According to r2SCAN meta-GGA, TiSi [Cmmm] (remark: without LO-TO splitting) has a top optical phonon of 367 cm-1.
As measured, CrN (Fm-3m) has a bulk modulus of 257 GPa (powder, 300 K, synchrotron X-ray diffraction in a large-volume press). According to MACE-MPA-0 (machine-learned potential), rock-salt CrN [Fm-3m] (remark: not the ground state) has a bulk modulus of 145 GPa.
At the DFT (PBEsol) level, hexagonal CaNi$_{5}$ [No. 191] shows an energy of formation of -0.08 eV/atom.
At the GFN1-xTB (tight binding) level, SnSi2Ge3 [I-4m2] shows a volume of 24.5 Å³/atom.
At the WC level, MgZnO2 [Pmn21] (remark: doubtful: it includes the strain energy of another functional's geometry) shows an energy relative to the Pmc21 order of 2.173 meV/atom.
According to PET-OMAD-S (machine-learned potential), monoclinic In$_{4}$GaAlP$_{6}$ [No. 8] (+2.25% shear strain between [001] and [010]) has an energy relative to the unstrained cell of 0.822 meV/atom and a shear stress of 0.489 GPa.
At the DFT (PBEsol) level, monoclinic ordered Hf$_{0.5}$Ti$_{0.5}$O$_{2}$ [No. 14] (+2% uniaxial strain along [100], other dimensions held) shows an energy relative to the unstrained cell of 4.518 meV/atom and a uniaxial stress, positive in tension of 6.309 GPa.
According to SevenNet-l3i5 (machine-learned potential), CdMnSeTe [Cm] (-1% biaxial strain in the (001) plane) has an energy relative to the unstrained cell of 1.147 meV/atom and a mean in-plane stress, positive in tension of -0.593 GPa.
According to DFT (PBE), tetragonal Ca$_{2}$BiTaO$_{6}$ [No. 123] has a density of 6.175 g/cm³, a mean distance to the nearest neighbour of 2.229 Å, a lattice constant a of 4.241 Å, a lattice constant c of 8.465 Å and a mean distance from the Ca site to its 12 nearest neighbours of 3.000 Å.
According to r2SCAN meta-GGA, an atomically thin sheet of HfSnS$_{2}$Se$_{2}$ (+1.5% uniaxial strain along a shortest lattice vector, other dimensions held) (remark: doubtful) has an electron affinity of 6.13 eV.
According to PW91, cubic MgLi$_{2}$Sn [No. 225] has a density of states within about 0.2 eV of the Fermi level of 0.237 states/eV per atom and a mean Fermi velocity of 7.937 10⁵ m/s.
At the BLYP level, monoclinic Sc$_{3}$NiSi$_{3}$ [No. 12] (-4.5% biaxial strain in the (001) plane) shows a volume of 16.6 Å³/atom.